formula  system  functional  lowest optical-branch frequency at the BZ center (negative for an imaginary mode) [cm⁻¹]  directionally averaged lattice thermal conductivity κL at 300 K [W/mK]  lattice thermal conductivity in the c direction at 300 K [W/mK]  average lattice thermal conductivity of the isotopically pure crystal at 300 K [W/mK]  experiment
anatase titanium(IV) oxide  uniaxially strained by +1.6% along [001]  r2SCAN  143.3  9.899  6.913  9.932  TiO2 (I41/amd): thermal conductivity = 4.3 W/(m K) (film, 345 nm, along c, 295 K, time-domain thermoreflectance); TiO2 (anatase, I41/amd): thermal conductivity = 5.7 W/(m K) (300 nm polycrystalline sputtered film, through-thickness, electrical conductivity below 3 S/m, pulsed light heating thermoreflectance)